Ti4Co2Al3Ga3 (space group No. 139) was studied in HSE06 (remark: doubtful), where its energy of mixing from Ti2CoAl3 and Ti2CoGa3 in the P4/mmm structure equals -20.13 meV/atom.

Within vdW-DF3-opt2, Pd2CdZn6 (space group No. 189) is found to have a formation energy of -0.19 eV per atom.

Ra2LaPO6 (space group No. 225) was studied in r²SCAN, where its bulk modulus equals 147 GPa.

Within LDA, Zn2CdSe2Te (space group No. 36) is found to have a lowest optical phonon at the zone centre (negative if imaginary) of 40.43 cm⁻¹.

When unstrained RuB2 (Pmmn) is measured, the band gap is 0 eV (a metal, no gap). Within vdW-DF-cx, orthorhombic ruthenium diboride ((100) biaxial strain, ε_∥ = +1%, ε_⊥ = 0) is found to have a calculated band gap of 0.00 eV.

Within PBEsol, kesterite-type copper zinc silicon sulfide (remark: without LO-TO splitting) is found to have a highest zone-center phonon of 481 cm⁻¹.

When Sc2Sb (P4/nmm) is measured, a = 4.205, c = 7.79 Å (Cu2Sb type). Within r²SCAN, Sc2Sb (space group P4/nmm) is found to have a density of 5.058 g/cm³, a mean distance to the nearest neighbour of 2.953 Å, a lattice constant a of 4.219 Å, a lattice constant c of 7.809 Å and a mean distance from the Sb site to its 9 nearest neighbours of 3.021 Å.

Experiment gives Al0.5In0.5P (alloy, F-43m) a smallest direct gap of 2.69 eV (film, 5 K). InAlP2 (space group No. 122) ((001)-plane biaxial strain: -1.5%) was studied in rVV10, where its calculated band gap equals 1.59 eV.